Computed values

Task: estimate the DFT (LDA) result for monoclinic Cd2 Hg2 S3 Te1 [Cm, monoclinic] (remark: doubtful: it includes the strain energy of another functional's geometry).
Answer: formation energy per atom -0.38 eV atom⁻¹

As measured, Bi2Te1.5S1.5 (alloy, R-3m) has a band gap of 0.2 eV (ARPES at 10-80 K).
Task: estimate the HSE06+D3(BJ) result for Bi4Te3S3 [Cm].
Answer: computed energy gap 1.22 eV

Q: What does SevenNet-l3i5 (machine-learned potential) give for orthorhombic Ag3 Al6 Au5 [Amm2, orthorhombic] (P = 10 GPa)?
A: The average volume per atom is 15.6 Å³/atom.

Task: estimate the DFT-r2SCAN result for cubic lithium orthoarsenate (Li₃AsO₄) [P-43n, cubic].
Answer: direction-averaged hole mass mh (harmonic mean) 1.772 m₀ and median ħω of optical transitions 10.86 eV